## Lu3Mg2MnS8 (R-3m)
DFT (r2SCAN) results
volume: 22.5 Å³ per atom

## Rb2NaUI6 (P21/c)
r²SCAN+U results
volume: 45.1 Å³ per atom

## Y2FeSn6 (Cmmm)
DFT (r2SCAN) results
volume: 24.8 Å³ per atom

## AgP2HS6 (C2/c)
DFT (r2SCAN) results
volume: 21.1 Å³ per atom

## CaIrZn3 (Cmcm)
DFT (r2SCAN) results
volume: 18.0 Å³ per atom

## Y4Ga2N (I4/mmm)
DFT (r2SCAN) results
volume: 23.3 Å³ per atom

## Rb2Au2SeS (Amm2)
r²SCAN+rVV10 results
volume: 30.1 Å³ per atom

## AgSbS2 (P2/c)
DFT (r2SCAN) results
volume: 22.4 Å³ per atom
measured: AgSbS2 (C2/c): volume 23.17 Å³/atom (diffraction)

## Sr2Pd2Au15 (R-3m)
DFT (r2SCAN) results
volume: 19.6 Å³ per atom

## LaFe2Al2B (P4/mmm)
DFT (r2SCAN) results
volume: 15.9 Å³ per atom

## ZrAuZn (P63/mmc)
DFT (r2SCAN) results
volume: 17.5 Å³ per atom

## Rb2TlCaCl5 (P4/mmm)
r²SCAN+rVV10 results
volume: 34.0 Å³ per atom

## Ba3EuI8 (I4/mmm)
r²SCAN+rVV10 results
volume: 45.3 Å³ per atom

## TlAgPu2Cl8 (P2/m)
r²SCAN+rVV10 results
volume: 29.6 Å³ per atom

## KCoBr4 (Fddd)
r²SCAN+U+rVV10 results
volume: 35.0 Å³ per atom

## Lu5Ni19B6 (P6/mmm)
DFT (r2SCAN) results
volume: 11.6 Å³ per atom
measured: volume 12.10 Å³/atom (diffraction)